Calculated properties

When Sn<sub>5</sub>BiSb<sub>4</sub> (Fmmm) is calculated with r2SCAN+SOC, the density of states within about 0.4 eV of the Fermi level is 0.492 states/eV per atom. When a neutral Al antisite on the Au site (AlAu) (site 3 of 3) in Ba<sub>2</sub>Au<sub>4</sub>AlGe<sub>3</sub> (P-4m2) (30-atom cell) is calculated with HSE06, the density of states within about 0.4 eV of the Fermi level is 0.376 states/eV per atom. When the (100) surface of Fe<sub>2</sub>Co<sub>2</sub>Ni (I4mm) (6.1 Å film) is calculated with r²SCAN, the density of states within about 0.2 eV of the Fermi level is 0.707 states/eV per atom, the spin polarisation near the Fermi level is -63.15 % and the largest spin moment on one atom is 3.130 μB. When a Se-on-S substitution (SeS) in AgHS (Ama2) (1 in 8) is calculated with r²SCAN, the lattice constant a is 6.042 Å, the lattice constant b is 6.316 Å, the lattice constant c is 5.694 Å, the mean distance from the doped site to its nearest neighbour is 1.470 Å and the change in volume per atom is 1.550 %. We ran r2SCAN+D3(BJ) on a P-on-O substitution (PO) (site 2 of 4) in BiIO<sub>4</sub> (Pca2<sub>1</sub>) (1 in 16) and found that its net spin moment of the cell is 1 μB and its largest spin moment on one atom is 0.462 μB. We ran rVV10 on CaGe3S4 (Pm) and found that its shear modulus (Hill average) is 23.53 GPa, its Young's modulus (Hill average) is 60.06 GPa and its Poisson's ratio (Hill average) is 0.276. We ran PET-MAD-S 1.6 (machine-learned potential) on the (11-20) surface of AcGaF<sub>6</sub> (R-3m) (7.1 Å film) and found that its surface energy is 0.39 J/m2. We ran PBEsol+DMFT on a Lu-on-Mo substitution (LuMo) in wolframite-type NiMoO<sub>4</sub> (P2/c) (1 in 8) (remark: not the ground state) and found that its largest lasting moment of a d shell in the paramagnet is 1.786 μB and its largest instantaneous moment of a d shell is 1.855 μB. When the (010) surface of TaRuSi (Pnma) (5.8 Å film) is calculated with HSE06, the work function is 4.68 eV. When Ca<sub>2</sub>Ag<sub>8</sub>BiSb (P-4m2) is calculated with PET-MAD-S 1.6 (machine-learned potential), the volume is 21.1 Å³/atom. When a Nb-on-Os substitution (NbOs) in OsClBr<sub>3</sub> (Cc) (1 in 6) is calculated with r2SCAN+rVV10, the substitution energy is -4.56 eV. When an O-on-F substitution (OF) in Li<sub>2</sub>TiF<sub>6</sub> (P-31m) (5.56% O) is calculated with PBEsol, the net spin moment of the cell is 1 μB and the largest spin moment on one atom is 0.789 μB. We ran SOGGA on a Sb-on-Ge substitution (SbGe) in WGe<sub>2</sub> (I4/mmm) (1 in 18) and found that its density of states within about 0.4 eV of the Fermi level is 0.276 states/eV per atom. We ran AM05 on a neutral Mg vacancy (site 2 of 2) in CaMg6Y (P-6m2) (48-atom cell) and found that its density of states within about 0.4 eV of the Fermi level is 0.718 states/eV per atom. We ran PBEsol on the (11-20) surface of La<sub>6</sub>Co<sub>2</sub>Pd (P-31m) (13.9 Å film) and found that its work function is 2.71 eV. When a neutral Pd vacancy defect (VPd) (site 1 of 2) in PtPd<sub>2</sub>Te<sub>3</sub>Se<sub>3</sub> (P3m1) (36-atom cell) is calculated with r²SCAN, the density of states within about 0.4 eV of the Fermi level is 0.412 states/eV per atom. We ran PBEsol on the (101) surface of SrCu<sub>4</sub>Sn<sub>2</sub> (I4/mcm) (11.2 Å film) and found that its density of states within about 0.2 eV of the Fermi level is 0.383 states/eV per atom. We ran rev-vdW-DF2 on a two-dimensional crystal of AlTe (C2/m) (2 layers) and found that its calculated band gap is 1.71 eV. We ran r²SCAN on W<sub>4</sub>AlSe<sub>8</sub> (F-43m) and found that its lattice constant a is 10.22 Å, its density is 8.662 g/cm³, its mean distance to the nearest neighbour is 2.444 Å and its shortest distance between two atoms is 2.403 Å. When a neutral Sb interstitial (Sb<sub>i</sub>) in K<sub>2</sub>Pb<sub>2</sub>AsSb (P3m1) (24-atom cell, from the pure elements) is calculated with HSE06 (remark: doubtful: it includes the strain energy of another functional's geometry), the defect formation energy is 1.94 eV. When a neutral O vacancy defect (VO) (4-fold site) in Sc<sub>2</sub>SiO<sub>5</sub> (I4<sub>1</sub>/amd) (32-atom cell, from the pure elements) is calculated with PBEsol, the defect formation energy is 6.71 eV. We ran PET-OMat-S (machine-learned potential) on CdZn<sub>3</sub>Se<sub>2</sub>Te<sub>2</sub> (R3m) and found that its shear modulus (Hill average) is 20.22 GPa, its Young's modulus (Hill average) is 52.66 GPa, its elastic constant C11 is 75.80 GPa, its elastic constant C12 is 30.63 GPa, its elastic constant C13 is 25.41 GPa and its elastic constant C33 is 85.46 GPa. When a Bi-on-Sb substitution (BiSb) in Ca<sub>6</sub>PdSb<sub>2</sub> (P-62m) (1 in 6) is calculated with r²SCAN, the substitution energy is 0.39 eV. We ran r²SCAN on ZrPtSi (P63mc) and found that its volume is 17.2 Å³/atom. In the lab, ZrPtSi (Pnma) shows a volume of 16.17 Å³/atom (295 K, diffraction).